Br₄CdK₂ (C2/m) | HSE06 | calculated band gap E_g 3.97 eV
CaCdHP (R3̄m) | rev-vdW-DF2 | volume 19.0 Å³ per atom
Mo₂NiRh₃ (P6̄m2) | r²SCAN (remark: doubtful) | minimum optical phonon frequency ω_min at the Γ point (imaginary modes negative) 68.33 cm^-1
BaO₆SrWZn (F4̄3m) | r2SCAN0+SOC | volume 12.8 Å³ per atom
Br₂CdCl₂Na₂ (I4/mmm) | PBEsol | minimum optical phonon frequency ω_min at the Γ point (imaginary modes negative) -78.09 cm^-1 | average electronic part of the relative permittivity 3.189 | isotropically averaged refractive index n(λ → ∞) 1.786 | signed birefringence (n_ε − n_ω) 0.011
Cd₂MgSeTe₂ (Cm) | PBEsol | electron effective mass 0.10 mₑ
AgSbYb (F4̄3m) | r²SCAN | volume 25.6 Å³ per atom; vs measured: AgSbYb (Pnma): volume = 24.57 Å³/atom (diffraction)
VMnAl2 (F-43m), -3% uniaxial strain along [110], other dimensions held | HISS (remark: doubtful: the gap is so narrow that the bands may be crossed or inverted) | calculated band gap E_g 0.09 eV